Crystal & Symmetry & Method & Calculated smallest direct gap [eV] & measured \\
\hline
In$_{4}$GaN$_{5}$ & #166 & r²SCAN & 0.722 & Ga0.2In0.8N (alloy, P63mc): band gap = 0.98 eV (film, 10 K, photoluminescence) \\